hybrid DFT (HSE06) run on BaSr3Ti4O12 [Im-3m] finished: computed VBM–CBM gap = 3.35 eV; vs measured: Ba0.25Sr0.75TiO3 (alloy, Pm-3m): band gap = 3.4 eV (film, UV-vis spectrophotometry)
r2SCAN+rVV10 run on Ta6Mo [C2/m], (31-1) surface finished: specific surface energy = 2.96 J/m²
DFT (r2SCAN) run on Ca3NiSn3 [C2/m] finished: shear modulus = 30 GPa, modulus of elasticity in tension = 76 GPa
r2SCANh run on OsIn31P32 [P-43m] finished: volume = 25.6 Å^3/atom
hybrid DFT (HSE06) run on Ag₁₆Cu₈IrO₄(PO₄)₇ [P1] finished: computed VBM–CBM gap = 1.31 eV
RPBE run on Li₂Ca₆Tl [P6̄2m], (112̄0) surface finished: N adsorption energy (RPBE) = -1.81 eV
DFT (r2SCAN) run on skutterudite rhodium triarsenide finished: mass per unit volume = 7.08 g/cm3, formation energy with respect to competing phases = -69 meV/atom, cohesive energy = 3.99 eV atom⁻¹, total density of states (TDOS) at EF = 0.01 per eV per atom; vs measured: density = 7.21 g/cm³ (skutterudite, 298 K, X-ray density)
DFT (r2SCAN) run on Cs₂SiSe₄ [C2/m], neutral Se vacancy finished: total magnetic moment change ΔM upon vacancy formation = 0.00 μ_B
DFT (r2SCAN) run on Lu₂Ni₂Hg [Cmmm] finished: computed VBM–CBM gap = 0.00 eV
r2SCAN+rVV10 run on InAl₂P₃ [Cc] finished: bulk elastic modulus = 84 GPa
G₀W₀@r2SCAN run on baddeleyite-type niobium(V) oxynitride, start: r²SCAN finished: G0W0-corrected r2SCAN minimum direct band gap = 2.71 eV, energy of the minimum direct gap above Eg in r²SCAN-based G₀W₀ = 0.16 eV; vs measured: NbON (P21/c): optical gap = 2.1 eV (at an unstated temperature, on a film)
r2SCAN+U run on CaY₈Ni₃F₃₂ [C2/m] finished: mass per unit volume = 4.30 g/cm3, formation energy with respect to competing phases = 67 meV/atom
hybrid DFT (HSE06) run on ZnAlAsSe [I2₁2₁2₁] finished: net spin moment = 0.00 Bohr magnetons per atom
r2SCAN+rVV10 run on ZnInAlSe₄ [I4̄] finished: mass per unit volume = 4.87 g/cm3, formation energy with respect to competing phases = -1 meV/atom, cohesive energy = 3.55 eV atom⁻¹
DFT (r2SCAN) run on thortveitite-type Ca2As2O7 [C2/m], (110) surface (remark: the crystal distorts in a learned potential) finished: electron affinity χ from a semilocal functional = 2.38 eV, semilocal ionisation potential IP = E_vac − EV = 6.90 eV
r2SCAN+rVV10 run on Ti₃AlB₄ [Pmmm], (0 0 1) surface finished: specific surface energy = 2.05 J/m²
DFT (r2SCAN) run on CaMnRuGe₂ [I4̄m2] finished: minimum swap energy ΔE_swap over pairs of unlike atoms = 0.23 eV
DFT (r2SCAN) run on Hf5ZrC5 [Cm] finished: volume = 13.8 Å^3/atom
DFT (r2SCAN) run on Fe₇Al₁₂ [P1̄], (0 1 1̄) surface finished: E_vac − EF = 4.31 eV
DFT (r2SCAN) run on orthorhombic molybdenum digermanide, (1 0 2) surface finished: adsorption energy of the undissociated H₂O molecule with the r²SCAN meta-GGA = -0.37 eV
DFT (r2SCAN) run on LiHf₃As₄ [P2/c] (remark: 95% if the elements aren't told apart) finished: dominant facet family's share of the equilibrium crystal shape (ECS) area = 61.6 %
DFT (r2SCAN) run on TiV₃N₄ [Pm3̄m] finished: volume = 9.1 Å^3/atom
r2SCAN+rVV10 run on Ag₂ZnSnTeSe₃ [Cm], neutral Ag vacancy, Ag-rich finished: defect formation energy = 0.37 eV
DFT (r2SCAN) run on MnP-type PdSi [Pnma], dilute Os solute finished: E_sol(Os_Pd) = -1.06 eV, Pd-site substitutional solution enthalpy of Os at solute saturation = 0.37 eV, ΔV per Os-for-Pd substitution = -1.9 Å3, Os_Pd–vacancy binding energy = -0.46 eV
r2SCAN+rVV10 run on CaGe3Se4 [Pm] finished: bulk elastic modulus = 40 GPa
DFT (r2SCAN) run on eta-carbide Ti₃NiAl₂C finished: mass per unit volume = 4.80 g/cm3, formation energy with respect to competing phases = -50 meV/atom, cohesive energy = 5.53 eV atom⁻¹, total density of states (TDOS) at EF = 0.81 per eV per atom
DFT (r2SCAN) run on ZrGaAl2 [I4/mmm], (101) surface finished: specific surface energy = 1.57 J/m²
DFT (r2SCAN) run on Cu2GeTeS2 [Cc] finished: net spin moment = 0.00 Bohr magnetons per atom
DFT (r2SCAN) run on TbNi₂Ge₂ [I4/mmm], (0 0 1) surface, no spin finished: specific surface energy = 1.52 J/m²
DFT-PBEsol run on Sc₃RuC₄ [Immm] finished: bulk elastic modulus = 197 GPa
DFT (r2SCAN) run on CeGa₂ [P6/mmm], (101̄1) surface finished: adsorption energy of the undissociated H₂ molecule with the r²SCAN meta-GGA = -0.18 eV
r2SCAN+rVV10 run on Ga₄SnBi₂Te [I4̄2m] finished: ΔHf = -0.08 eV atom⁻¹